First-principles data

We ran DFT (LDA) on an antimony-for-copper substitution in CuBC4N4 [#215] (1 in 4) and found that its calculated maximum bandgap in the neighbourhood of the Fermi energy is 1.430 eV and its calculated energy separation between the highest filled and lowest empty states is 1.430 eV. We ran DFT-r2SCAN on a neutral fluorine vacancy (2-fold site) in iron bismuth fluoride FeBi2F8 [#12] (33-atom cell) and found that its calculated maximum bandgap in the neighbourhood of the Fermi energy is 1.162 eV and its calculated energy separation between the highest filled and lowest empty states is 0.000 eV. We ran HSEsol on the yttrium indium oxide YInO3 [#185] and found that its calculated maximum bandgap in the neighbourhood of the Fermi energy is 3.495 eV and its calculated energy separation between the highest filled and lowest empty states is 3.495 eV. In the lab, it shows a band gap of 3.8 eV (powder, diffuse reflectance edge). We ran optB86b-vdW on a neutral S-on-Se antisite (site 3 of 3) in Hf3ZrS5Se3 [P3m1] (36-atom cell) and found that its calculated maximum bandgap in the neighbourhood of the Fermi energy is 0.324 eV and its calculated energy separation between the highest filled and lowest empty states is 0.324 eV.